Compound & Space group & System & expt. & Method & Remark & Result \\
\hline
SrMg8Ir4 & I4/mmm & - & - & r2SCAN meta-GGA & - & unit-cell parameter a 9.208 Å; cell parameter along the c axis 5.719 Å \\
rhombohedral LuO2Sc & R-3m & - & - & r2SCAN meta-GGA & - & unit-cell parameter a 3.467 Å; cell parameter along the c axis 18.28 Å; mass per unit volume 6.595 g/cm³; average nearest-neighbour interatomic distance 2.079 Å; smallest interatomic separation 2.023 Å \\
monoclinic CdK2O7P2 & C2/c & - & a = 9.737, b = 5.548, c = 12.766 Å (single crystal, single-crystal diffraction, on the paper's own axes) & r2SCAN meta-GGA & - & unit-cell parameter a 9.774 Å; cell parameter along the b axis 5.561 Å; cell parameter along the c axis 12.79 Å; conventional-cell β 106.9 deg \\
Au8Sn & I4/mmm & - & - & r2SCAN meta-GGA & - & unit-cell parameter a 8.918 Å; cell parameter along the c axis 4.102 Å; mass per unit volume 17.25 g/cm³; average nearest-neighbour interatomic distance 2.919 Å; average distance from Au to its 12 nearest neighbors 2.947 Å \\
Ta4GaC3 & P63/mmc & Si substituting for Ga, 25% Si & - & r2SCAN meta-GGA & - & unit-cell parameter a 3.146 Å; cell parameter along the c axis 23.54 Å; avg. dopant–NN distance (12 neighbors) 2.898 Å; ΔV/V (per-atom volumes) -0.550 % \\
tetragonal GaPdRh & I4mm & - & - & r2SCAN meta-GGA & - & unit-cell parameter a 2.914 Å; cell parameter along the c axis 9.977 Å \\
tetragonal BaPtZn3 & I4mm & substitutional indium on the zinc site (In_Zn) (5-fold site), 1 out of 15 & - & r2SCAN meta-GGA & - & unit-cell parameter a 4.507 Å; cell parameter along the c axis 10.70 Å; avg. dopant–NN distance (5 neighbors) 2.803 Å; ΔV/V (per-atom volumes) 1.895 % \\
rhombohedral Cu4GaP10 & R3m & - & - & r2SCAN meta-GGA & - & unit-cell parameter a 7.058 Å; cell parameter along the c axis 17.56 Å \\
TbIrSi3 & I4mm & Ga substituting for Si (5-fold site), 1 in 15 & - & DFT (PBEsol) & - & unit-cell parameter a 4.152 Å; cell parameter along the c axis 9.793 Å; avg. dopant–NN distance (5 neighbors) 2.563 Å; ΔV/V (per-atom volumes) 0.645 % \\
rhombohedral NbOSc3 & R-3m & - & - & r2SCAN meta-GGA & - & unit-cell parameter a 6.259 Å; cell parameter along the c axis 7.664 Å \\
BaScP2O8 & P-3m1 & Se substituting for P, 1 in 6 & - & r2SCAN meta-GGA & - & unit-cell parameter a 5.311 Å; cell parameter along the c axis 7.441 Å; avg. dopant–NN distance (4 neighbors) 1.635 Å; ΔV/V (per-atom volumes) 1.462 % \\
trigonal Se2Te4Zr3 & P-3m1 & - & - & r2SCAN+D3(BJ) & - & unit-cell parameter a 3.906 Å; cell parameter along the c axis 19.73 Å \\
NpFe2Ge2 & I4/mmm & - & a = 3.918 Å (ThCr2Si2 type) & DFT (PBEsol) & doubtful & unit-cell parameter a 3.963 Å; cell parameter along the c axis 9.726 Å; mass per unit volume 10.74 g/cm³; average nearest-neighbour interatomic distance 2.458 Å; smallest interatomic separation 2.305 Å \\
orthorhombic Co5NiPt6 & Immm & - & - & DFT (PBEsol) & - & unit-cell parameter a 3.765 Å; cell parameter along the b axis 7.295 Å; cell parameter along the c axis 11.30 Å; mass per unit volume 16.31 g/cm³; average nearest-neighbour interatomic distance 2.608 Å; smallest interatomic separation 2.597 Å \\
Mg6CoNiO8 & P4/mmm & - & - & r2SCAN meta-GGA & - & unit-cell parameter a 4.187 Å; cell parameter along the c axis 8.442 Å \\
tetragonal Ag12AuIn2Sn & P4mm & - & - & r2SCAN meta-GGA & - & unit-cell parameter a 4.200 Å; cell parameter along the c axis 16.52 Å \\
YTiNbIr2 & I-4m2 & - & - & r2SCAN meta-GGA & - & unit-cell parameter a 4.347 Å; cell parameter along the c axis 10.49 Å; mass per unit volume 10.29 g/cm³; average nearest-neighbour interatomic distance 2.710 Å; smallest interatomic separation 2.554 Å \\
Cd5ZnS2Te4 & P1 & Sb substituting for Te (site 3 of 4), 1 in 8 & - & r2SCAN meta-GGA & - & unit-cell parameter a 4.356 Å; cell parameter along the b axis 7.725 Å; cell parameter along the c axis 11.74 Å; avg. dopant–NN distance (4 neighbors) 2.724 Å; ΔV/V (per-atom volumes) -0.309 % \\
hexagonal AsC2Ti3 & P63/mmc & - & - & r2SCAN meta-GGA & - & unit-cell parameter a 3.158 Å; cell parameter along the c axis 16.93 Å \\
monoclinic Cd2K2STe2 & C2/m & substitutional selenium on the sulfur site (Se_S), 1 out of 4 & - & r2SCAN meta-GGA & - & unit-cell parameter a 14.79 Å; cell parameter along the b axis 4.566 Å; cell parameter along the c axis 8.290 Å; avg. dopant–NN distance (2 neighbors) 2.601 Å; ΔV/V (per-atom volumes) 1.159 % \\
trigonal Al2GaO6Sc & P-3m1 & - & - & r2SCAN meta-GGA & - & unit-cell parameter a 3.140 Å; cell parameter along the c axis 11.66 Å; mass per unit volume 4.413 g/cm³; average nearest-neighbour interatomic distance 1.901 Å; smallest interatomic separation 1.813 Å \\
MgHf4Zn5 & P4/mmm & - & - & r2SCAN meta-GGA & - & unit-cell parameter a 3.257 Å; cell parameter along the c axis 16.57 Å; mass per unit volume 10.06 g/cm³; average nearest-neighbour interatomic distance 2.828 Å; smallest interatomic separation 2.824 Å \\
trigonal AlGa2In5N8 & P3m1 & substitutional arsenic on the nitrogen site (As_N) (site 2 of 8), 1 out of 24 & - & r2SCAN meta-GGA & - & unit-cell parameter a 3.422 Å; cell parameter along the c axis 22.48 Å; avg. dopant–NN distance (4 neighbors) 2.477 Å; ΔV/V (per-atom volumes) 2.787 % \\
Zr2N2Te & P-3m1 & Nb substituting for Zr, 1 in 12 & - & r2SCAN meta-GGA & - & unit-cell parameter a 3.693 Å; cell parameter along the c axis 7.053 Å; avg. dopant–NN distance (4 neighbors) 2.068 Å; ΔV/V (per-atom volumes) -0.753 % \\
alpha-AuTi & - & substitutional bismuth on the gold site (Bi_Au), 25% Bi doping & - & r2SCAN meta-GGA & - & unit-cell parameter a 3.430 Å; cell parameter along the c axis 6.174 Å; avg. dopant–NN distance (14 neighbors) 3.093 Å; ΔV/V (per-atom volumes) 7.932 % \\
CaScZn4 & F-43m & Hg substituting for Zn, 1 in 16 & - & r2SCAN meta-GGA & - & unit-cell parameter a 7.586 Å; avg. dopant–NN distance (6 neighbors) 2.768 Å; ΔV/V (per-atom volumes) 1.836 % \\
hexagonal CsS2Sc & P63/mmc & - & - & HSE06 hybrid DFT & - & unit-cell parameter a 3.878 Å; cell parameter along the c axis 15.84 Å; mass per unit volume 3.895 g/cm³; average nearest-neighbour interatomic distance 2.825 Å; smallest interatomic separation 2.627 Å \\
M'-LuTaO4 & P2/c & Sb substituting for Lu, 1 in 4 & - & r2SCAN meta-GGA & - & unit-cell parameter a 5.098 Å; cell parameter along the b axis 5.482 Å; cell parameter along the c axis 5.296 Å; avg. dopant–NN distance (8 neighbors) 2.458 Å; ΔV/V (per-atom volumes) 2.385 % \\
Cr3Si-type triniobium aluminide & - & - & a = 5.184 Å (Cr3Si type) & r2SCAN meta-GGA & - & unit-cell parameter a 5.184 Å \\
GaBAs2 & P3m1 & Zn substituting for Ga, 1 in 9 & - & r2SCAN meta-GGA & - & unit-cell parameter a 3.653 Å; cell parameter along the c axis 6.206 Å; avg. dopant–NN distance (4 neighbors) 2.352 Å; ΔV/V (per-atom volumes) -0.780 % \\
monoclinic AsBa2SbZn & P21/m & - & - & HSE06 hybrid DFT & - & unit-cell parameter a 7.939 Å; cell parameter along the b axis 4.632 Å; cell parameter along the c axis 10.06 Å; mass per unit volume 5.031 g/cm³; average nearest-neighbour interatomic distance 2.763 Å; conventional-cell β 106.7 deg \\
Chevrel-phase Mo6NaSe8 & - & - & a = 9.572, c = 11.716 Å (300 K, diffraction) & r2SCAN meta-GGA & - & unit-cell parameter a 9.708 Å; cell parameter along the c axis 11.81 Å \\